Simulation summary

crystal  space group  system  expt.  functional  remark  result
monoclinic CaSr5O6 (010)  No. 12  5.4 Å thick layer  -  PBEsol  -  electron affinity 1.66 eV
monoclinic ZrSc5N6 (010)  No. 12  4.8 Å thick layer  -  PBEsol  -  density of states within about 0.2 eV of the Fermi level 0.257 states/eV per atom
TiRuFeGe  F-43m  (110) surface, 4.2 Å film  -  PBEsol+SOC  -  calculated band gap 0.00 eV
ilmenite nickel titanate  No. 148  -  ordered moment = 2.25 μB (powder, for Ni, neutron diffraction)  AM05  not the ground state  largest spin moment on one atom 1.498 μB